Computed values

| Formula | Space group | System | Theory | Remark | CBM depth below vacuum [eV] | experiment |
|---|---|---|---|---|---|---|
| romarchite (tin(II) oxide) | - | isolated sheet, 1L nanosheet | LDA | - | 2.78 | SnO (P4/nmm): electron affinity 3.8 eV (printed film about 4 nm thick, UPS) |
| chalcopyrite ZnGeAs2 | I-42d | (110) surface, 4.0 Å film | LDA | - | 4.58 | ZnGeAs2 (chalcopyrite, I-42d): electron affinity 4.2 eV |
| GaAsP2Se6 | R3 | sheet, 2 layers | HSE06@PBE | - | 4.12 | - |
| N-melilite (Y₂Si₃N₄O₃) | - | (100) surface plane, 11.5 Å slab | PBEsol | - | 2.96 | - |
| ZnCd₂Te₃ | P3m1 | (112̄0) surface plane, 6.8 Å slab | AM05 | - | 3.56 | - |
| cassiterite (tin(IV) oxide) | - | (001) surface plane, 4.9 Å slab | PBE | - | 5.81 | SnO2 (P42/mnm): electron affinity 4.8 eV |
| ordered Ge₀.₅Si₀.₅O₂ | P2₁ | (100) surface plane, 4.3 Å slab | LDA | - | 4.40 | - |
| ordered Al₀.₅Ga₀.₅As | Cm | (010) surface plane, 9.9 Å slab | PW91 | - | 3.93 | - |
| ordered Sn₀.₅Ge₀.₅Sb₂Te₄ | Cm | isolated sheet, 1L nanosheet | rVV10 | doubtful | 4.54 | - |
| ZnCdMgTe₃ | P6₃mc | (101̄0) surface plane, 11.6 Å slab | PBEsol | - | 3.77 | - |
| InGaS2 | - | sheet | HSE06 | - | 4.09 | - |
| ordered Zr₀.₅Ti₀.₅O₂ | C2/m | (100) surface plane, 18.2 Å slab | PBEsol | - | 3.78 | - |
| ordered Hf₀.₅Zr₀.₅O₂ | Pmmn | (100) surface plane, 3.6 Å slab | HSE06@PBE | - | 1.77 | - |
| Si3GeSn2 | Imm2 | (100) surface, 6.1 Å film, hydrogen-capped | PBE | - | 3.43 | - |
| rhombohedral chromic bromide | - | isolated sheet, 2 monolayers | LDA | - | 5.05 | - |
| SnSi3 | Cmcm | (001) surface, 4.0 Å film, hydrogen-capped | LDA | - | 3.20 | - |
| ordered Sc₀.₈Al₀.₂N | Immm | (010) surface plane, 4.4 Å slab | RPBE | - | 2.32 | - |
| B1 lead monoselenide | - | (110) surface plane, 8.8 Å slab | r2SCAN+rVV10 | - | 3.43 | PbSe (Fm-3m): electron affinity 4.2 eV |
| ScBiSb2Te6 | - | sheet | PBE | doubtful | 3.85 | - |
| matlockite-type SrFBr | P4/nmm | (100) surface plane, 10.5 Å slab | revPBE | - | 1.41 | - |
| TiO₂ (titanium(IV) oxide) | Pnma | (001) surface plane, 4.5 Å slab | optB88-vdW | - | 4.20 | TiO2 (phase not stated): electron affinity 4.1 eV (from conduction band minimum versus vacuum) |
| NaSbO₂ (sodium metaantimonite) | C2/c | (001) surface plane, 4.4 Å slab | PBEsol | - | 2.52 | - |
| CdH₂O₂ | P3̄m1 | isolated sheet, 1L nanosheet | r2SCAN+rVV10 | - | 1.81 | - |
| α-germanium(II) selenide | Pnma | isolated sheet, 1L nanosheet | LDA | - | 3.56 | GeSe (Pnma): electron affinity 4.27 eV (ionisation energy less the band gap) |